Calculated properties

According to HSE06, Al2VO5 [Cmcm] (remark: the magnetic order is undecided) has a largest atomic magnetic moment of 0.77 μB, a saturation magnetization of 0.15 T and an E(lowest non-FM order) − E(FM) of 0.0 meV per magnetic atom.
At the r²SCAN+rVV10 level, TiMo2C2 [C2/c] shows a magnetic moment per atom of 0.00 μB/atom.
According to r2SCAN, GaPt2Mg2 [P-3m1, no. 164] has a volumetric mass density of 9.59 g/cm^3, a ΔE vs. competing phases of 95 meV per atom, a cohesive energy of 4.27 eV per atom and a D(EF) of 0.41 per eV per atom.
At the r2SCAN level, Ni5SiP [P63cm] shows a magnetic moment per atom of 0.00 μB/atom.
According to HSE06, Cu2SrO2 [I41/amd, no. 141] has a calculated direct band gap of 3.12 eV and a calculated electronic band gap Eg with SOC included of 3.08 eV. Experiment gives it a band gap of 3.3 eV and a band gap of 3.3 eV (298 K).
At the r2SCAN level, Rh2Ca2As [Fdd2, no. 43] shows a volumetric mass density of 5.77 g/cm^3, a ΔE vs. competing phases of 42 meV per atom, a cohesive energy of 4.41 eV per atom and a D(EF) of 0.32 per eV per atom.
According to r²SCAN+U, Fe15CoRb16F48 [Fmmm, no. 69] has a volumetric mass density of 4.53 g/cm^3 and a ΔE vs. competing phases of 0 meV per atom.
At the RPBE level, CoFe3(310) surface [P4/mmm, no. 123] shows a surface energy per unit area of 2.34 J/m2.
According to HSE06, CaMoO4 [I41/amd] has a calculated VBM–CBM gap of 5.27 eV. Experiment gives CaMoO4 (tetragonal scheelite, I41/a) a band gap of 4.5 eV (single crystal, optical absorption).
According to DD-r²SCANH with spin-orbit coupling, SbB3O6 [C2, no. 5] has a calculated VBM–CBM gap of 6.75 eV.
According to r2SCAN, Ba2GeN [P21/c, no. 14] has a calculated VBM–CBM gap of 0.37 eV.
According to TDDFT on the F centre (PBE0, in an embedded cluster), Rb6OBr4 [R-3c] has a mean F-band absorption energy E_abs from time-dependent DFT of 1.95 eV, a TD-DFT energy of the lowest component of the F-centre absorption band of 1.77 eV and an energy splitting ΔE of the F center's optical absorption band in TDDFT of 0.40 eV.
According to r²SCAN+rVV10, Al4CdAs4Se(312) surface [I-4, no. 82] has an IE (semilocal DFT) of 5.65 eV and a semilocal EA of 3.66 eV.
At the r2SCAN level, Ag2P3 [C2/m, no. 12] shows an ε_elec from r2SCAN of 12.49.
According to r²SCAN+rVV10, Cu2PdTi [Pmmn, no. 59] has an elongation of the equilibrium crystal shape of 1.03, an equilibrium morphology flatness of 1.064, a percentage of total facet area from the dominant form in the equilibrium morphology of 26 %, a weighted surface energy γ̄ (Wulff shape) of 2.15 J/m2, an E_f of a 5 nm nanoparticle of -0.087 eV per atom and a sphericity of the equilibrium crystal shape of 0.95.
According to r2SCAN, TaMo2O6 [P42/mnm] has a magnetic moment per atom of 0.00 μB/atom.
According to PBEsol, Al3CuEr3Ge2 [P-62m, no. 189] has a shear modulus of 61 GPa and a Young modulus of 150 GPa.
According to r2SCAN, ZrYO3(21-1) surface [C2, no. 5] has a surface energy per unit area of 0.97 J/m2.
At the r²SCAN+rVV10 level, 1T-platinum(IV) sulfide shows a V/N of 18.7 Å^3/atom. As measured, it has a volume of 18.26 Å³/atom (diffraction).
At the HSE06 without dispersion (on r²SCAN+rVV10's structures) level, 1T-chromium ditelluride (scheme: MBD-FI, parts: layers) shows an exfoliation energy E_exf at the HSE06 level with no vdW term of 4.0 meV Å⁻².
According to HSE06, Ga3AgAs2Te2 [P-4m2, no. 115] has a calculated direct band gap of 0.76 eV.
According to r²SCAN+U, scaled to measurement, dolomite (calcium magnesium carbonate) (ion: Mn2+, site: Ca) has a r2SCAN+U-derived photon energy of Mn(II) emission of 2.101 eV.
According to r²SCAN+rVV10, Bi3InS6 [P21/m] has a volumetric mass density of 6.33 g/cm^3, a ΔE vs. competing phases of 45 meV per atom and a cohesive energy of 3.37 eV per atom.
At the r2SCAN level, CrHfB4 [Cmmm, no. 65] shows a largest atomic magnetic moment of 1.20 μB, a saturation magnetization of 0.00 T, an unsigned degree of spin polarisation at EF of 0.00 % and an E(lowest non-FM order) − E(FM) of -15 meV per magnetic atom.